Computed values

CdSb-type ZnAs by AM05 → lattice constant a 5.634 Å, lattice constant b 7.207 Å, lattice constant c 7.517 Å; vs experimental value: a = 5.677, b = 7.28, c = 7.559 Å (X-ray diffraction, on the paper's own axes)
L21 SnVNi2 by BLYP → lattice constant a 6.161 Å; vs experimental value: a = 6.04 Å (L2_1)
Ru2MnGe (space group Fm-3m) by PBE → lattice constant a 6.001 Å; vs experimental value: a = 5.985 Å (L21, 298 K)
hexagonal Mo5Ge3 (space group #193) by r²SCAN0 → lattice constant a 7.395 Å, lattice constant c 5.054 Å
alpha-FeBiO3 by rev-vdW-DF2 → lattice constant a 5.586 Å, lattice constant c 13.761 Å; vs experimental value: a = 5.574, c = 13.856 Å (rhombohedral perovskite, powder, calcined at 840 C, multiphase sample, XRD Rietveld)
Heusler GaNbNi2 by r2SCAN → lattice constant a 5.933 Å; vs experimental value: a = 5.956 Å (experimental value quoted from Waki et al.)
trigonal Te by rev-vdW-DF2 → lattice constant a 4.393 Å, lattice constant c 6.001 Å; vs experimental value: a = 4.457, c = 5.927 Å (trigonal (A8))
BiAgCs2Cl6 double perovskite (space group #225) by PBEsol → lattice constant a 10.671 Å; vs experimental value: a = 10.793 Å (293 K, diffraction)
zinc-blende CdSe by r²SCAN+D3 → lattice constant a 6.101 Å; vs experimental value: a = 6.04 Å (zincblende)
tetragonal SnTiRh2 (space group #139) by r²SCANh → lattice constant a 4.104 Å, lattice constant c 7.295 Å
tetragonal Au2Hf (space group #139) by PBEsol → lattice constant a 3.526 Å, lattice constant c 8.668 Å; vs experimental value: a = 3.52 Å (MoSi2 type)
AlB2-type HoB2 by BLYP → lattice constant a 3.304 Å, lattice constant c 3.891 Å; vs experimental value: a = 3.279, c = 3.811 Å (AlB2 type, high-pressure synthesis)
chalcopyrite GaLiTe2 by HSEsol → lattice constant a 6.304 Å, lattice constant c 11.700 Å; vs experimental value: a = 6.338, c = 11.701 Å (chalcopyrite, 300 K, powder XRD)
α-Ti by PBEsol → lattice constant a 2.901 Å, lattice constant c 4.589 Å; vs experimental value: a = 2.95, c = 4.684 Å (α, hP2, 298 K)
trigonal TiBr2 (space group #164) by r2SCAN → lattice constant a 3.832 Å, lattice constant c 6.531 Å; vs experimental value: a = 3.629, c = 6.492 Å (CdI2 type)
natrotantite (Ta4Na2O11) by vdW-DF3-opt2 → lattice constant a 6.221 Å, lattice constant c 36.830 Å; vs experimental value: a = 6.208, c = 36.659 Å (hexagonal)